Within r²SCAN, a nanosheet of ordered Zr0.75Ti0.25S2 (on the lattice of HfZr3S8) is found to have an electron effective mass of 0.64 m0.
Within rigid-ion Morse (force field), Sr3ZrTi2O9 [P4/mmm] (+1% biaxial strain in the (110) plane) is found to have a V/N of 13.1 A^3/atom.
hexagonal TiNbB4 [P6/mmm] was studied in WC, where its V/N equals 8.8 A^3/atom.
Within PBEsol, PdNiAg2Sn4 [P-3m1] is found to have a formation energy of -0.22 eV per atom.
tetragonal MgPbO2 [P4mm] was studied in r2SCAN+rVV10, where its calculated E_g^dir equals 2.664 eV.
orthorhombic WMoP2I2 [Pmc21] (at 4 GPa) was studied in rev-vdW-DF2, where its V/N equals 20.6 A^3/atom.
Within PBE, tetragonal Lu12FeNi2Ga2 [I4/mmm] is found to have a V/N of 23.7 A^3/atom.
InGaAl2O6 [Cm] (-3% biaxial strain in the (010) plane) was studied in HSE06, where its calculated VBM–CBM gap equals 4.94 eV.
Within GW (G0W0 from PBE), orthorhombic ordered Sn0.5Si0.5O2 [Cmmm] is found to have a calculated VBM–CBM gap of 3.76 eV.
rhombohedral Mg2SnSiO6 [R3] (-3% uniaxial strain along [0001]) was studied in rigid-ion Morse (force field), where its V/N equals 10.1 A^3/atom.
cubic ordered Ge0.5Si0.5O2 [F-43m] was studied in PBE, where its electron effective mass equals 0.48 m0.
Within SevenNet-0 (machine-learned potential), a sheet of HfW2S3Se3 is found to have a lowest optical phonon frequency at Γ (imaginary shown as negative) of 51.24 cm^-1.
orthorhombic Co2PtNi [Pmmm] was studied in vdW-DF-cx, where its net spin moment equals 1.14 μB/atom.
Within r²SCAN, tetragonal Nb5Te4 [I4/m] is found to have a formation energy of -0.45 eV per atom.
Within r²SCAN, In2B2P3As [R3m] is found to have a V/N of 18.8 A^3/atom.
reidite (ZrSiO4) [I41/a] (+1% biaxial strain in the (001) plane) was studied in HSE06@PBE, where its calculated VBM–CBM gap equals 6.22 eV. In the lab, unstrained ZrSiO4 (I41/amd) shows a band gap of 7.1 eV (estimate from synchrotron-excited luminescence spectra).
rhombohedral Ti4Cr2AlSn [R-3m] was studied in PBE, where its mass density equals 5.835 g/cm^3, its avg. NN distance r_NN equals 2.670 Å, its length of lattice vector a equals 4.456 Å, its lattice parameter c equals 21.90 Å and its average Cr-site bond length (14 nearest neighbors) equals 2.913 Å.
Within PBE, ScInN2 [P4/mmm] is found to have a modulus of rigidity (Hill average) of 111.5 GPa, a VRH Young's modulus of 276.5 GPa, a c11 of 354.4 GPa, a c12 of 67.25 GPa and a c13 of 120.1 GPa.
Within rigid-ion Morse (force field), geikielite (MgTiO3) (on the lattice of MgGeO3) is found to have a bulk modulus of 224 GPa. Measurements on MgTiO3 (R-3) find a bulk modulus of 161 GPa (single crystal, high-pressure single-crystal X-ray diffraction).
Mg2SSe [R3m] was studied in rSCAN, where its electron effective mass equals 0.25 m0.
rhombohedral Zr3Ge3N8 [R3] was studied in GLLB-SC (remark: doubtful), where its hole effective mass (harmonic mean over directions) equals 3.176 m0.
Mo4SSe7 [P3m1] (-0.8% biaxial strain in the (0001) plane) was studied in optB88-vdW, where its hole effective mass (harmonic mean over directions) equals 1.183 m0.
periclase (MgO) (-1.6% biaxial strain in the (111) plane) was studied in PET-OMat-S (machine-learned potential), where its energy relative to the unstrained structure equals 6.041 meV per atom and its ⟨σ_∥⟩ (tension positive) equals -6.396 GPa.
Within PBEsol, rock-salt CsCl (+1% uniaxial strain along [111]) is found to have an ε_s of 6.1. In the lab, unstrained CsCl (Pm-3m) shows a static permittivity of 7.2.
IrCoSi4 [P4/mmm] was studied in PET-OMat-S (machine-learned potential), where its bulk modulus equals 168 GPa.
TiSi3O8 [P3m1] was studied in MACE-MPA-0 (machine-learned potential), where its formation energy equals -2.98 eV per atom.
Hg6S3SeTe2 [P3m1] was studied in PW91, where its formation energy equals -0.33 eV per atom.
Within PBEsol, monoclinic Ge3HfO8 [P2/m] is found to have a V/N of 10.2 A^3/atom.
hexagonal Ni6BSi2 [P-62m] was studied in PBE+SOC, where its density of electronic states g(E) within roughly 0.2 eV on either side of the Fermi level equals 0.442 states/eV per atom.
Within PBEsol, monoclinic ordered FeS0.5Se0.5 [P21/m] is found to have a density of electronic states g(E) within roughly 0.4 eV on either side of the Fermi level of 0.991 states/eV per atom and a maximum local spin moment of 1.736 μ_B.
cubic RhMn [Pm-3m] was studied in PBEsol, where its bulk modulus equals 207 GPa.
Within AM05, SnSi2O6 [C2] (at 16 GPa) (remark: doubtful) is found to have a hole effective mass (harmonic mean over directions) of 1.786 m0.